Pd2Ni2GeSi (P4mm)
functional: r²SCAN
density: 9.151 g/cm³
mean distance to the nearest neighbour: 2.342 Å
lattice constant a: 3.568 Å
lattice constant c: 6.142 Å
mean distance from the Pd site to its 13 nearest neighbours: 2.807 Å

CaAuSb (#216)
functional: vdW-DF-cx
density of states within about 0.4 eV of the Fermi level: 0.086 states/eV per atom

1T-tantalum diselenide, +0.8% [11-20] uniaxial strain
functional: r2SCAN+D3(BJ)
density of states within about 0.2 eV of the Fermi level: 0.525 states/eV per atom
mean Fermi velocity: 5.174 10⁵ m/s
energy relative to the unstrained cell: 0.655 meV/atom
uniaxial stress, positive in tension: 1.061 GPa

HgCu2SiSSe3 (#8)
functional: HSE
mean electron effective mass: 0.14 electron masses

ordered Zn0.5Cd0.5O2 (#14)
functional: WC
remark: doubtful: it includes the strain energy of another functional's geometry
formation energy: -0.64 eV per atom

ordered Hf0.5Ti0.5Ni2 (#216)
functional: PET-OMat-S (machine-learned potential)
shear modulus (Hill average): 73.02 GPa
Young's modulus (Hill average): 193.0 GPa
elastic constant C11: 259.5 GPa
elastic constant C12: 140.9 GPa
elastic constant C44: 83.89 GPa
Poisson's ratio (Hill average): 0.322

GaAuTa2 (#35)
functional: r²SCAN
computed band gap: 0.00 eV

calcium ferrite-type strontium indate, -0.8% (001) biaxial strain
functional: r2SCAN+D3(BJ)
computed smallest direct gap: 2.715 eV
measured: unstrained SrIn2O4 (tunnel structure, Pnma): band gap = 3.6 eV

In3Al2P4Bi (#160)
functional: HSE
computed band gap: 0.34 eV

Au2RuAg (#119)
functional: DFT-LDA
net magnetic moment: 0.29 μB per atom

ZnCu4Sc (#216)
functional: r²SCAN
remark: without LO-TO splitting
highest zone-center phonon frequency: 339 cm⁻¹

AuLaTe2 (#58)
functional: r²SCAN
volume: 35.1 Å³ per atom

In2CuAgTe4 (#82), under 2 GPa pressure
functional: r2SCAN+SOC
volume: 30.9 Å³ per atom

CdFrCl3 (#194)
functional: GGA-PBEsol
formation energy: -1.53 eV per atom

B7NAs6 (#146)
functional: r2SCAN+D3(BJ)-ATM
hole mass (harmonic mean over directions): 0.342 m_e

Ru2Si3 (ruthenium sesquisilicide) (#164)
functional: GGA-PBEsol
resistivity times mean free path, ρλ (along c): 10.73 10⁻¹⁶ Ω m²

RhNiHg2 (P4/mmm)
functional: MACE-MPA-0 (machine-learned potential)
remark: doubtful: it relaxed to a cell whose proportions differ from the given one's by over 8%
shear modulus (Hill average): 29.50 GPa
Young's modulus (Hill average): 82.02 GPa
elastic constant C11: 189.9 GPa
elastic constant C12: 68.63 GPa
elastic constant C13: 122.1 GPa
elastic constant C33: 124.3 GPa

Na2Cs2OIBr (#107)
functional: r2SCAN+D3(BJ)-ATM
formation energy: -1.66 eV per atom

ZnAl2O4 spinel (Fd-3m), -0.75% uniaxial strain along [111]
functional: r²SCAN
remark: without LO-TO splitting
highest zone-center phonon frequency: 785 cm⁻¹
measured: unstrained ZnAl2O4 (Fd-3m): highest zone-centre phonon = 758 cm⁻¹ (single crystal, Raman)

MgNbPt2 (P4/mmm)
functional: r2SCAN-L
density of states within about 0.2 eV of the Fermi level: 0.398 states/eV per atom

Ba2BiTaO6 (R-3), -1% biaxial strain in the (10-10) plane
functional: GGA-PBEsol
remark: without LO-TO splitting
highest zone-center phonon frequency: 765 cm⁻¹

CsSiH2 (#5)
functional: r2SCAN+D4
formation energy: -0.20 eV per atom

L12 Ni3Cr, uniaxial ε_[001] = +2%, ε_⊥ = 0
functional: HSE
remark: doubtful
energy relative to the unstrained cell: 4.326 meV/atom
uniaxial stress, positive in tension: 2.756 GPa

GaAgNiLa (#160)
functional: r²SCAN
computed band gap: 0.00 eV

InRh2Fe (#123), -4.5% [100] uniaxial strain
functional: PBEsol+DMFT
largest lasting moment of a d shell in the paramagnet: 2.972 μB
largest instantaneous moment of a d shell: 3.106 μB

SeO2 (selenium dioxide) (#26)
functional: HSE06+D3
computed smallest direct gap: 5.549 eV

NiHfP (#187), +2.4% biaxial strain parallel to (0001), zero out-of-plane strain
functional: PBEsol+DMFT
largest lasting moment of a d shell in the paramagnet: 0.035 μB
largest instantaneous moment of a d shell: 0.992 μB
mass enhancement of the quasiparticles: 1.081

Ruddlesden-Popper barium orthostannate, +2% [110] uniaxial strain
functional: HSE
computed band gap: 4.29 eV

LiYLa4S8 (#82)
functional: MACE-MPA-0 (machine-learned potential)
bulk modulus: 65 GPa

AlB4N5 (#82)
functional: TM
mean electron effective mass: 0.41 electron masses

TiSi3C4 (#38)
functional: r²SCAN
remark: without LO-TO splitting
highest zone-center phonon frequency: 828 cm⁻¹

MoCo (P4/mmm), +2% biaxial strain in the (001) plane, other dimensions held
functional: r²SCAN
density of states within about 0.2 eV of the Fermi level: 0.610 states/eV per atom
mean Fermi velocity: 5.484 10⁵ m/s
energy relative to the unstrained cell: 19.53 meV/atom
mean in-plane stress, positive in tension: 11.72 GPa